Calculated properties

formula, symmetry, system, theory, average volume per atom [Å³ per atom], experiment
LiCo2O4, C2/c, -, r2SCAN+U, 9.0, -
perovskite MnVO3, -, -, r2SCAN+U, 10.0, -
Mn3P, I-4, -, DFT (r2SCAN), 13.1, volume 12.13 Å³/atom (diffraction)
beta-sodium metaaluminate, -, -, DFT (r2SCAN), 12.3, -
delafossite AgAlO2, R-3m, -, DFT (r2SCAN), 11.0, AgAlO2 (P63/mmc): volume 11.09 Å³/atom (diffraction)
AlB2-type MgB2, P6/mmm, -, DFT (r2SCAN), 9.6, volume 9.68 Å³/atom (diffraction)
SrRhCd, P21/c, -, DFT (r2SCAN), 24.3, -
SrRh2H7, I4/mmm, -, DFT (r2SCAN), 10.1, -
Rb2Cu(SO4)2·6H2O, P21/c, -, r2SCAN+U+rVV10, 10.6, "volume 11.08 Å³/atom (298 K, diffraction)"
magnesium orthovanadate (Mg3V2O8), Cmce, -, DFT (r2SCAN), 11.0, -
ScAlCO, P63mc, -, DFT (r2SCAN), 11.6, "ScAlCO (R-3m): volume 11.55 Å³/atom (293 K, diffraction)"
BaSe2O5, P21/c, -, DFT (r2SCAN), 16.4, -
Cu2Mn3O8, C2/m, -, DFT (r2SCAN), 10.0, volume 10.04 Å³/atom (diffraction)
sodium orthoplumbate (Na4PbO4), P-1, -, DFT (r2SCAN), 15.4, -
HfCuGeAs, P4/nmm, -, DFT (r2SCAN), 16.4, -
K2Si4O9, P63/m, -, DFT (r2SCAN), 12.0, volume 12.00 Å³/atom (diffraction)
Li2Al2SiO6, C222, -, DFT (r2SCAN), 12.5, -
Mn2VGa, P4/mmm, -, DFT (r2SCAN), 13.9, Mn2VGa (Fm-3m): volume 14.15 Å³/atom (diffraction)
MgCo4(TeO3)4Cl2, C2/c, -, r2SCAN+U+rVV10, 14.8, -
BaThN2, P63/mmc, -, DFT (r2SCAN), 19.6, -
Y2ZnSi3, Imm2, -, DFT (r2SCAN), 19.1, -
ZnMoN2, P63mc, -, r2SCANh, 10.4, -
Sr5Ga2, C2/c, -, DFT (r2SCAN), 40.6, -
Ca3Cd, Pnma, no spin, DFT (r2SCAN), 36.5, -
normal spinel cobalt gallate, -, -, r2SCAN+U, 10.4, -
CaFeO(AsO4), C2/c, -, r2SCAN+U, 12.2, -
Y3IrO6, R-3, -, DFT (r2SCAN), 13.5, -
Pd3Se2, R32, -, DFT (r2SCAN), 18.9, -
Rh2O3(II)-type aluminium oxide, -, -, DFT (r2SCAN), 8.3, Al2O3 (R-3c): volume 8.48 Å³/atom (diffraction)
MgSb2O6, P42/mnm, -, DFT (r2SCAN), 11.2, volume 10.97 Å³/atom (diffraction)
RbSn3As3, Pnma, -, r2SCAN+rVV10, 29.9, -
Fe7Co2, P-3m1, -, DFT (r2SCAN), 11.4, -